Calculated properties

tetragonal Li₂BaSnO₄ (space group I-42m) by MACE-MPA-0+D3(BJ) (machine-learned potential) => ΔHf -2.24 eV atom⁻¹
monoclinic Zr₈AgAuIn₂ (space group C2/m), +1% biaxial strain parallel to (001) by HISS+SOC => atomic volume 21.8 Å³ per atom
MoAuZn (space group P4mm) by HSE => softest optical mode frequency at q = 0 (negative if unstable) 54.75 1/cm
rock-salt CaO by GGA-PBEsol => atomic volume 13.6 Å³ per atom; vs experiment: volume = 13.97 Å³/atom (293 K, diffraction)
trigonal Ca₂MgSe₃ (space group P-3m1) by PBEsol+D3(BJ) => atomic volume 22.9 Å³ per atom
tetragonal Ca₂CdNSb (space group P4/mmm), in the Ca₂ZnNSb lattice by GGA-PBEsol => softest optical mode frequency at q = 0 (negative if unstable) -72.34 1/cm
cubic BaScO₃ (space group Pm-3m) by SCAN => atomic volume 14.6 Å³ per atom
orthorhombic Sc₄OSe₃ (space group Cmmm) by HSE => ΔHf -1.90 eV atom⁻¹
monoclinic Co₂Fe (space group C2/c), uniaxial [010] strain of +1.2% by SevenNet-0 (machine-learned potential) => softest optical mode frequency at q = 0 (negative if unstable) 107.2 1/cm
tetragonal Li₂GaVO₄ (space group I-4) by GGA-PBEsol => atomic volume 11.0 Å³ per atom
orthorhombic PtO₂F (space group C222₁) by r²SCAN (remark: doubtful: two programs disagree under PBEsol) => density of states N(E) averaged over approximately EF ± 0.2 eV 0.720 states/eV per atom
monoclinic Si₂STe₂Se (space group Cm) by vdW-DF2 (remark: doubtful) => directional harmonic mean hole mass ⟨1/mh*⟩⁻¹ 1.414 m0